First-principles data

[RPBE] hexagonal TaB₂, compare: mixture: V0 (RPBE) = 9.35 A^3/atom, energy of formation E_f at the RPBE level = -0.634 eV per atom [observed: volume = 8.93 Å³/atom (diffraction), formation enthalpy = -209.3 kJ/mol (hexagonal)]
[RPBE] LiRhSiO4 in Imma, compare: mixture: V0 (RPBE) = 10.18 A^3/atom, energy of formation E_f at the RPBE level = -1.728 eV per atom
[RPBE] ZnTiN2 in P3m1, compare: structure: V0 (RPBE) = 11.06 A^3/atom, energy of formation E_f at the RPBE level = -0.637 eV per atom
[RPBE] Ba2LaAl2NbO9 in P-3m1, compare: mixture: V0 (RPBE) = 12.68 A^3/atom, energy of formation E_f at the RPBE level = -2.798 eV per atom
[RPBE] NaSbF₆ in R3̄, compare: elements: V0 (RPBE) = 20.11 A^3/atom, energy of formation E_f at the RPBE level = -2.448 eV per atom [observed: NaSbF6 (Fm-3m): volume = 17.13 Å³/atom (diffraction), formation enthalpy = -2060 kJ/mol (298 K)]
[RPBE] Ni₃SiSe in P2₁/m, compare: mixture: V0 (RPBE) = 17.42 A^3/atom, energy of formation E_f at the RPBE level = -0.380 eV per atom, maximum local magnetic moment (RPBE) = 0.00 μ_B
[RPBE] Ta₇Ni₇B₂P₅ in Amm2, compare: mixture: V0 (RPBE) = 12.71 A^3/atom, energy of formation E_f at the RPBE level = -0.670 eV per atom
[RPBE] Zr₆Pt₁₆Si₇ in Fm3̄m, compare: mixture: V0 (RPBE) = 16.30 A^3/atom, energy of formation E_f at the RPBE level = -0.946 eV per atom
[RPBE] Zr2AlN in P63/mmc, compare: mixture: V0 (RPBE) = 16.78 A^3/atom, energy of formation E_f at the RPBE level = -1.008 eV per atom
[RPBE] KO₃ in I4/mcm, compare: mixture: V0 (RPBE) = 19.73 A^3/atom, energy of formation E_f at the RPBE level = -0.551 eV per atom, maximum local magnetic moment (RPBE) = 0.28 μ_B [observed: volume = 16.64 Å³/atom (253 K, diffraction), formation enthalpy = -62.2 kcal/mol (298 K)]
[RPBE] NaCl-type SnS, compare: structure: V0 (RPBE) = 25.87 A^3/atom, energy of formation E_f at the RPBE level = -0.338 eV per atom [observed: volume = 24.39 Å³/atom (diffraction); SnS (Pnma): formation enthalpy = -100 kJ/mol (298 K)]
[RPBE] BePt(CN)₂ in R3m, compare: mixture: V0 (RPBE) = 11.21 A^3/atom, energy of formation E_f at the RPBE level = 0.080 eV per atom